Calculated properties

## Bi2 Sb2 Se3 Te3 [R3m, rhombohedral]
r2SCAN+rVV10 results
volume: 31.1 Å³ per atom

## CuFeO3 [R-3]
r2SCANh results
volume: 9.6 Å³ per atom

## K5(CN2)3 [Im-3m]
r2SCAN meta-GGA results
volume: 18.0 Å³ per atom

## B3 Nb2 [Cmcm, orthorhombic]
r2SCAN meta-GGA results
volume: 10.1 Å³ per atom

## As2 O6 Sr1 [P-31m, trigonal]
r2SCAN meta-GGA results
volume: 12.5 Å³ per atom

## O6 Pb3 W1 [C2/c, monoclinic]
r2SCAN+rVV10 results
volume: 16.4 Å³ per atom

## Ga2 O7 Si2 [C2/c, monoclinic]
r2SCAN+rVV10 results
volume: 10.9 Å³ per atom

## Mn3CrSe6 [R-3]
r2SCAN meta-GGA results
volume: 21.1 Å³ per atom

## S1 Sb3 Zr5 [P63/mcm, hexagonal]
r2SCAN meta-GGA results
volume: 21.0 Å³ per atom

## YAB (YAl3(BO3)4)
r2SCANh results
volume: 8.9 Å³ per atom
experimental value: volume = 9.02 Å³/atom (diffraction)

## Lu1 O4 Y1 [Cm, monoclinic]
r2SCAN+rVV10 results
volume: 12.4 Å³ per atom

## Lu4 Se3 Si1 [I4/mmm, tetragonal]
r2SCAN meta-GGA results
volume: 22.6 Å³ per atom

## In1 Se6 Y3 [Cmc21, orthorhombic]
r2SCAN+rVV10 results
volume: 26.6 Å³ per atom

## Cl2 H8 N4 Zn1 [C2/m, monoclinic]
r2SCAN+rVV10 results
volume: 9.2 Å³ per atom
experimental value: volume = 9.44 Å³/atom (diffraction)

## Pb3CdSe4 [Pm-3m]
r2SCAN+rVV10 results
volume: 27.4 Å³ per atom

## shandite Rh3Sn2S2 [R-3m, rhombohedral], without spin polarization
r2SCAN meta-GGA results
volume: 17.8 Å³ per atom